DFT results

Q: What does r2SCAN+rVV10 give for the (113) surface of ZnCr2F12 (space group P-1)?
A: The surface energy per unit area is 0.3 J/m^2.

Q: What does OFR2 give for Ni3Zn (space group I4/mmm)?
A: The volume per atom is 11 Å3/atom.

Task: estimate the the RPA on formation and cohesion (on r2SCAN's orbitals) result for ordered K0.5Li0.5F (space group C2/c).
Answer: ΔEf^RPA -3.014 eV per atom

Q: What does DFT-r2SCAN give for CoGa4Al (space group I4/mcm)?
A: The calculated VBM–CBM gap is 0.0 eV.

Experimentally, Ca2Al2SiO7 (P-421m) has a volume of 12.57 Å³/atom (diffraction).
Task: estimate the DFT-r2SCAN result for gehlenite (dicalcium aluminosilicate).
Answer: volume per atom 12 Å3/atom

Task: estimate the DFT-r2SCAN result for the (013) surface plane of HfNb2Mo (space group Immm).
Answer: surface energy per unit area 2.4 J/m^2

Task: estimate the the RPA on the volume (on r2SCAN's orbitals) result for Li2MgH4 (space group Cmmm).
Answer: RPA equilibrium volume 9.90 Å3/atom

Task: estimate the DFT-HSE06 result for SrGe(BO3)2 (space group R-3).
Answer: calculated minimum direct band gap 6.84 eV

Task: estimate the DFT-r2SCAN result for SrB2S4 (space group P21/c).
Answer: heat of formation -1.1 eV per atom

Q: What does DFT-HSE06 give for Li3Ni4SbO8 (space group C2/m)?
A: The heat of formation is -1.7 eV per atom.

Task: estimate the DFT-r2SCAN result for the (211) surface plane of CaMn3Ti4O12 (space group Im-3).
Answer: surface energy per unit area 1.2 J/m^2

Task: estimate the DFT-r2SCAN result for Fe2Be (space group I4/mcm).
Answer: volume per atom 10 Å3/atom

Task: estimate the DFT-r2SCAN result for YSc3O6 (space group Ia-3).
Answer: magnetization M 0.0 μB per atom

In experiments on Mo2GaC (P63/mmc), the density is 8.79 g/cm³ (theoretical density from lattice parameters).
Q: What does DFT (LDA) give for Mo2GaC MAX phase (space group P63/mmc)?
A: The mass density is 8.90 g/cc, the formation energy with respect to competing phases is 26 meV atom⁻¹ and the density of states at the Fermi level is 0.55 per eV per atom.

Task: estimate the DFT-r2SCAN result for the (110) surface plane of ThMgC (space group P4/nmm).
Answer: surface energy per unit area 0.9 J/m^2

Task: estimate the derived from the RPA on the spins' coupling (on r2SCAN+U's orbitals) result for CaCuF4 (space group I4/mcm) (remark: too small to rank the orders).
Answer: ΔE_RPA = E(FM) − E(lowest antiparallel order) -1 meV per magnetic atom